Computed values

Crystal & Space group & System & measured & Functional & Remark & Calculated bandgap energy [eV] \\
\hline
Ni2Al5 & I4/mmm & +2.4% uniaxial strain along [110] & - & r2SCAN+rVV10 & - & 0.0 \\
Sr3Sn2O7 & Cmcm, orthorhombic & - & - & r2SCAN & - & 3.1 \\
LiAgH2O2 & Pm, monoclinic & - & - & r2SCAN & - & 0.4 \\
Ge4SSe3 & Pm, monoclinic & pressurized to 2 GPa & GeS0.25Se0.75 (alloy, Pnma): band gap 1.27 eV (nanostructure, diffuse reflectance) & HSE06 & - & 1.1 \\
anti-CdCl2-type Cs2O & R-3m & +2% biaxial strain in the (0001) plane & unstrained Cs2O (R-3m): band gap 2.0 eV & HSE06 & - & 1.9 \\
Ga6P5As & Pmm2, orthorhombic & - & - & HSE06@PBE & - & 2.1 \\
ZrTi3O8 & P-4m2 & -2.4% biaxial strain in the (110) plane & - & GFN1-xTB (tight binding) & - & 1.5 \\
cubic perovskite KMnF3 & Pm-3m & -1% biaxial strain in the (001) plane & - & BLYP & - & 2.6 \\
Pb2ZnTe3 & I-4m2, tetragonal & lattice parameters set to Cd2ZnTe3 values & - & rev-vdW-DF2 & doubtful: so small a gap may close between the k-points & 0.0 \\
Cs2SeBr6 & Fm-3m, cubic & (001) biaxial strain, ε = -0.5% & - & HSE06@PBE & - & 2.6 \\
Au2In3Sn & R-3m & R-3m order with 50% unlike pairs & - & revPBE & - & 0.0 \\
ScBa2Cu3O7 & Pmmm & - & - & revTPSS & - & 0.0 \\
cubic Rb2PtI6 & - & (001) biaxial strain, ε = +3% & unstrained Rb2PtI6 (Fm-3m): optical gap 1.33 eV (powder) & mBJ & - & 0.9 \\
AsVSe4 & - & sheet & - & HSE06 & - & 0.0 \\
MoVS2Se2 & P-6m2 & -0.75% biaxial strain in the (0001) plane & - & LDA & - & 0.0 \\
Sn2Mo2N5F5 & Pm, monoclinic & +1.5% shear deformation between [001] and [010] & - & RPBE & doubtful: the cells may differ in a second way, such as a distortion that only some of them made, so their differences needn't come from the stated change & 0.5 \\
ZrTaSi2 & Pmmm, orthorhombic & pressurized to 4 GPa & - & PBE & - & 0.0 \\
Cs2LiScCl6 & R-3m & - & - & mBJ & - & 4.6 \\
Nb8CN7 & C2/m, monoclinic & ε_[100] = +1%, uniaxial & - & LDA (VWN) & - & 0.0 \\
chalcopyrite ZnSiAs2 & I-42d & -3% biaxial strain in the (100) plane, other dimensions held & unstrained ZnSiAs2 (I-42d): band gap 1.7 eV & mBJ & - & 1.5 \\
Pb2SSe & - & sheet, ε_biax = +0.5% in plane & - & PBE & - & 1.5 \\
LuAlO3 & R3c, rhombohedral & lattice parameters set to InAlO3 values & - & HSE06@PBE & - & 6.9 \\
NbZrSnS6 & P3m1 & - & - & rev-vdW-DF2 & - & 0.0 \\
Ga3As3H2 & - & sheet, lattice parameters set to Ga3P3H2 values & - & HSE06@PBE & - & 1.9 \\